Task: estimate the DFT-PBE result for GeSb2Se4 (I-4m2, #119) (remark: doubtful: it includes the strain energy of another functional's geometry).
Answer: heat of formation -0.16 eV/atom

Task: estimate the PET-OMat-S (machine-learned potential) result for TiWAl2 (Pmmm, #47) (remark: without LO-TO splitting).
Answer: highest-frequency Γ mode without LO–TO splitting 352 cm^-1

Q: What does PBE+D3(BJ) give for TaMo3S5Te3 (Pm)?
A: The mean atomic volume is 20.0 Å³ per atom.

Q: What does DFT (LDA) give for CdZnSe2 (P-4m2, #115)?
A: The mean atomic volume is 24.9 Å³ per atom.

Task: estimate the WC result for Na2TaNbSe6 (Fm-3m) (at 4 GPa).
Answer: mean atomic volume 24.6 Å³ per atom

Task: estimate the DFT-r2SCAN result for CrAl3O6 (R3, #146).
Answer: net magnetic moment μ 0.00 μ_B/atom

Q: What does r2SCAN+rVV10 give for rhombohedral chromium(III) chloride (R-3, #148) (-1.5% uniaxial strain along [11-20])?
A: The largest single-site spin moment (m_max) is 2.693 Bohr magnetons, the strain energy per atom is 1.090 meV per atom and the stress along the uniaxial loading direction (positive for tension) is -1.067 GPa.
Measurements on CrCl3 (R-3) find an ordered moment of 2.86 μB (for Cr, at 5.5 K, by neutron diffraction, on a single crystal).

Task: estimate the PBE+D3(BJ) result for GaAl2N3 (P63mc, #186) (remark: doubtful: it includes the strain energy of another functional's geometry).
Answer: energy per atom referenced to the P3m1-ordered phase with 33% unlike pairs -0.064 meV per atom